Calculated properties

Compound & Space group & Theory & Remark & Result & lab value \\
\hline
TiZn2 & P-3m1, No. 164 & PET-OMAD-S (machine-learned potential) & - & mean atomic volume 14 Å³ per atom & TiZn2 (P63/mmc): volume 15.19 Å³/atom (diffraction) \\
Al3In3SbAs5 & Cm, No. 8 & DFT (r2SCAN) & - & mean separation ⟨d⟩ between indium and its 4 closest neighbors 2.710 angstrom; mean separation ⟨d⟩ between aluminum and its 4 closest neighbors 2.553 angstrom & - \\
MnNi2 & C2/m, No. 12 & SevenNet-0 (machine-learned potential) & not the ground state & heat of formation -0.1 eV/atom & - \\
CdZnGaAl2 & I4mm & DFT (PBEsol) & without LO-TO splitting & highest Γ-point phonon frequency 300 1/cm & - \\